First-principles data

Within r2SCANh, the neutral point defect V_S (site 8 of 8) in Hg2 Mg1 S8 Zn5 in P3m1, trigonal (48-atom cell) is found to have a computed widest gap near the Fermi level of 1.788 eV and a computed gap between filled and empty levels of 1.788 eV.
Sr substituting for Na in Na2UO4 in Pbam (1 in 8) was studied in HSE06, where its computed widest gap near the Fermi level equals 2.457 eV, its computed gap between filled and empty levels equals 0.000 eV, its net spin moment of the cell equals 1 μB and its largest spin moment on one atom equals 0.542 μB.
A neutral Se vacancy (site 2 of 2) in Sn5S6Se4 in P-3m1 (45-atom cell) was studied in HSE06+D3(BJ), where its computed widest gap near the Fermi level equals 0.912 eV and its computed gap between filled and empty levels equals 0.912 eV. In experiments on undoped SnS1.2Se0.8 (alloy, P-3m1), the optical gap is 1.71 eV (300 K, piezoreflectance).
Within BEEF-vdW, the point defect Mn_Li in Cu3 Li1 Te4 Ti1 in P-43m, cubic (1 in 4) is found to have a computed widest gap near the Fermi level of 0.879 eV and a computed gap between filled and empty levels of 0.000 eV. Experiment gives undoped Cu3 Li1 Te4 Ti1 (P-43m) a band gap of 1.34 eV (powder, diffuse reflectance).
Within HSE06, the neutral point defect In_Al (site 2 of 2) in Al2 In2 N5 Sc1 in Cm, monoclinic (30-atom cell) is found to have a computed widest gap near the Fermi level of 3.051 eV and a computed gap between filled and empty levels of 3.051 eV.
Within B3LYP, Co substituting for Ir in IrAs3 in Im-3 (1 in 8) is found to have a computed widest gap near the Fermi level of 0.850 eV and a computed gap between filled and empty levels of 0.850 eV.
The point defect Pb_Al in Al1 K1 O4 Si1 in I-4, tetragonal (1 in 4) was studied in HSE06, where its computed widest gap near the Fermi level equals 3.265 eV, its computed gap between filled and empty levels equals 1.457 eV, its net spin moment of the cell equals 1 μB and its largest spin moment on one atom equals 0.237 μB.
Mg5ZnO6 in P4/mmm was studied in r2SCAN, where its computed widest gap near the Fermi level equals 3.571 eV and its computed gap between filled and empty levels equals 3.571 eV.
Within HSE06, the point defect Ga_B (next to 1 As and 3 P) in Al3 As2 B3 P4 in Cm, monoclinic (1 in 6) is found to have a computed widest gap near the Fermi level of 1.134 eV and a computed gap between filled and empty levels of 1.134 eV.
Within PBEsol+D3, the point defect Pb_Ge in Ag2 Cd1 Ge1 S4 in Pna2_1, orthorhombic (1 in 4) is found to have a computed widest gap near the Fermi level of 0.413 eV and a computed gap between filled and empty levels of 0.413 eV. Experimentally, undoped Ag2 Cd1 Ge1 S4 (Pna21) has a band gap of 2.32 eV (UV/vis/NIR diffuse reflectance).
The neutral point defect V_Tl (4-fold site) in As1 Cu1 O4 Tl2 in P2_1, monoclinic (32-atom cell) was studied in LDA, where its computed widest gap near the Fermi level equals 2.293 eV and its computed gap between filled and empty levels equals 0.000 eV.
Within HSE06, ordered Si0.5Ge0.5 in R3, rhombohedral is found to have a computed widest gap near the Fermi level of 0.932 eV and a computed gap between filled and empty levels of 0.932 eV. In experiments on Si0.5Ge0.5 (alloy, amorphous), the optical gap is 1.43 eV (film, hydrogenated a-Si,Ge:H, about 50 at.% Ge, magnetron sputtered, Tauc plot).